Computed values

According to PBE, a neutral oxygen monovacancy (next to 6 Mg) in LiMg6GaO8 (space group P4/mmm) (supercell size: 32 atoms, reference: pure elements) has a defect formation energy of 6.73 eV.
According to PBE, a (100) slab of WMoC2 (space group Imm2) (4.4-Å-thick slab) has an electronic DOS in a window of about ±0.2 eV centered on the Fermi energy of 0.690 states/eV per atom.
At the PBEsol level, a neutral aluminum monovacancy (11-fold site) in delta-Pd2Al3 (30-atom simulation cell) shows an average nearest-neighbor outward relaxation at the defect site of -0.029 Å and a maximum host-atom displacement Δr_max of 0.106 Å.
At the PBE level, Ga4AlAsPSb3 (space group P1) (remark: doubtful: the gap is so narrow that the bands may be inverted) shows a hole effective mass (harmonic mean over directions) of 0.046 m₀.
According to PBEsol, indium substituting for mercury in HgZnSe2 (space group R3m) (in-plane biaxial strain of -1%, (0001) orientation (pseudocubic {111}), 1-in-7 substitution) (remark: doubtful) has a substitution energy E_sub of -0.08 eV.
In the lab, TaS2 (P63/mmc) shows a work function of 5.6 eV. At the r2SCAN level, a two-dimensional (2D) nanosheet of 2H-TaS2 (space group P6_3/mmc) (4-layer) shows a work function Φ of 6.09 eV.
According to PET-OMat-S (machine-learned potential), a (101) slab of SrNi2As2 (space group I4/mmm) (7.6-Å-thick slab) has a surface energy γ of 0.60 J/m².
At the PBE+D3 level, a neutral indium antisite on the phosphorus site (next to 3 Al and 1 In) in InAl2P3 (space group P3m1) (supercell size: 24 atoms, reference: pure elements) (remark: doubtful: it includes the strain energy of another functional's geometry) shows a defect formation energy of 3.18 eV.
According to PBE+D3(BJ), a two-dimensional (2D) nanosheet of MoSTe (space group Cm) (2-layer) (remark: doubtful) has an electron affinity of 3.59 eV.
According to r2SCAN, the (100) surface of RuNi2Al3 (space group Cmmm) (4.0 Å film) has an average nearest-neighbor distance of 2.481 Å, a film thickness t from the outermost nuclear positions of 2.204 Å and a min. internuclear distance of 2.476 Å.
According to LDA, Te substituting for Se in 1T-PtSe2 (space group P-3m1) (1 in 18) has an electronic DOS in a window of about ±0.4 eV centered on the Fermi energy of 0.288 states/eV per atom.
At the optB88-vdW level, a neutral Te-on-Se antisite (site 1 of 2) in a sheet of MoSeTe (36-atom cell) (remark: doubtful) shows an electron affinity of 4.93 eV.
According to LDA, HfGe2Si3N8 (space group Cm) (remark: doubtful: the cell and its end members may not have kept one structure) has an enthalpy of mixing ΔH_mix from the Imm2 end members Ge3Si3N8 and Hf3Si3N8 of 71.49 meV/atom.
At the PBE+D3(BJ) level, Mg2SnBr6 (space group C2/m) shows a mean interlayer spacing ⟨d⟩ of 6.285 Å.
At the LDA level, Hf2S (space group P6_3/mmc) (remark: doubtful: it includes the strain energy of another functional's geometry) shows a ΔH_f of -1.18 eV/atom.
Experimentally, WMoS2Se2 (alloy, P63/mmc) has an optical gap of 1.74 eV (nanostructure, UV-Vis absorbance). According to GW (G₀W₀@PBE), WMoS2Se2 (space group Pm) has a calculated band gap E_g of 1.31 eV.